monoclinic ordered ZnSnAs1.5Sb0.5 (C2, monoclinic), (001) in-plane biaxial strain of -2.4%, no out-of-plane cell relaxation by SG4 (remark: without LO-TO splitting) => highest zone-center phonon frequency 259 cm⁻¹
Na2PbOTe (P4/mmm) by vdW-DF2 => formation energy -1.17 eV per atom
monoclinic SrBiF5 (C2/c, monoclinic) by PBEsol => calculated band gap 4.59 eV
cubic Si (Ia-3, cubic), at p = 8 GPa by PBEsol => longitudinal speed of sound in a polycrystal 8.604 km/s, transverse speed of sound in a polycrystal 4.718 km/s, elastic Debye temperature 613.2 K [lab value: Si (Fd-3m) at ambient pressure: longitudinal speed of sound = 9.04 km/s, transverse speed of sound = 5.84 km/s; Si (Ia-3) at ambient pressure: Debye temperature = 517 K (polycrystal, calorimetric, low-temperature heat capacity)]
rhombohedral Sc6AlN7 (R-3, rhombohedral) by GW (G0W0@HSE06) => calculated smallest direct gap 2.585 eV
rutile SnO2 (P42/mnm), at 4.5 GPa by r2SCAN => density 7.048 g/cm³, mean distance to the nearest neighbour 2.039 Å, mean distance from the Sn site to its 6 nearest neighbours 2.050 Å [lab value: SnO2 (P42/mnm) at ambient pressure: density = 6.99 g/cm³]
orthorhombic ordered AlP0.8Sb0.2 (Imm2, orthorhombic) by PET-MAD-S 1.6 (machine-learned potential) (remark: without LO-TO splitting) => highest zone-center phonon frequency 441 cm⁻¹
triclinic Pb2GeO4 (P1, triclinic) by rVV10 => transverse speed of sound in a polycrystal 1.665 km/s, elastic Debye temperature 214.0 K
orthorhombic FrRb3I4 (Cmmm, orthorhombic) by PET-MAD-S 1.6 (machine-learned potential) => volume 54.2 Å³ per atom
RbNaZn2P2 (P-3m1) by PET-OMat-S (machine-learned potential) => lowest optical phonon at the zone centre (negative if imaginary) 57.83 cm⁻¹
K2N3Br (P4/mbm) by r2SCAN (remark: doubtful) => hole mass (harmonic mean over directions) 1.951 m_e
triclinic C2BrNO (P-1, triclinic) by DD-RSH-CAM => calculated band gap 7.33 eV
chalcopyrite CdSnAs2 (I-42d, tetragonal), (100) in-plane biaxial strain of -1.5%, no out-of-plane cell relaxation by HSE06 => calculated smallest direct gap 0.404 eV, energy relative to the unstrained cell 5.937 meV/atom, mean in-plane stress, positive in tension -2.147 GPa [lab value: unstrained CdSnAs2 (chalcopyrite, I-42d): band gap = 0.26 eV]
rhombohedral CoIrSi4 (R-3m, rhombohedral) by LDA => volume 13.6 Å³ per atom
C3GeSi6 (R3m) by PBEsol => density of states within about 0.2 eV of the Fermi level 0.185 states/eV per atom
MoPt (Pmma), +1% uniaxial strain along [001], other dimensions held by r2SCAN => mean distance to the nearest neighbour 2.729 Å, shortest distance from Mo to its first shell of neighbours 2.729 Å, longest distance from Mo to its first shell of neighbours 2.856 Å
rhombohedral BaNiCu2 (R3m, rhombohedral) by MGGAC => calculated band gap 0.00 eV
rhombohedral Ti2CuAl3 (R-3m, rhombohedral) by PBEsol => formation energy -0.38 eV per atom
trigonal ordered PbHg0.5Zn0.5S2 (P3m1, trigonal), fixed Cd2HgZnS4 cell by r2SCAN (remark: without LO-TO splitting) => highest zone-center phonon frequency 366 cm⁻¹
rhombohedral MgLa2SiO6 (R-3, rhombohedral), fixed MgY2SiO6 cell by HSE06 => calculated smallest direct gap 5.378 eV
Ta2Ge (I4/mmm) by HSEsol => calculated band gap 0.00 eV [lab value: Ta2Ge (phase not stated): band gap = 0 eV (a metal, no gap)]
tetragonal Nb3Mo2Rh (P4/mmm, tetragonal) by SG4 (remark: doubtful: it includes the strain energy of another functional's geometry) => formation energy -0.20 eV per atom
tetragonal TiIrRhSn (I-4m2, tetragonal) by SevenNet-0 (machine-learned potential) => bulk modulus 180 GPa
hexagonal ordered Li3As0.5P0.5 (P-6m2, hexagonal) by LDA => calculated band gap 0.65 eV
rhombohedral TaNiSi4 (R-3m, rhombohedral) by PBEsol => bulk modulus 162 GPa
triclinic SnTeSe (P1, triclinic) by vdW-DF3-opt2 => density of states within about 0.4 eV of the Fermi level 0.500 states/eV per atom
hexagonal ZrAuAl (P-6m2, hexagonal) by HSE06 => density of states within about 0.2 eV of the Fermi level 0.421 states/eV per atom, mean Fermi velocity 5.718 10⁵ m/s, shear modulus (Hill average) 73.69 GPa, Young's modulus (Hill average) 187.2 GPa, elastic constant C11 260.5 GPa, elastic constant C12 97.28 GPa
CeCuGe (P63/mmc) by AM05+SOC => calculated band gap 0.00 eV
tetragonal MoPt4 (I4/m, tetragonal) by PET-OMat-S (machine-learned potential) => lowest optical phonon at the zone centre (negative if imaginary) 107.8 cm⁻¹
SrPb2Br5Cl (Cm) by r²SCAN+rVV10 => volume 33.4 Å³ per atom
orthorhombic Si3CSn2 (Imm2, orthorhombic), under biaxial strain of +1.5% in the (100) plane by HSE06 => volume 20.9 Å³ per atom
Ag4Cl3Br (I-42m) by GFN1-xTB (tight binding) => elastic constant C13 38.08 GPa, elastic constant C33 44.43 GPa, elastic constant C44 7.75 GPa, Poisson's ratio (Hill average) 0.435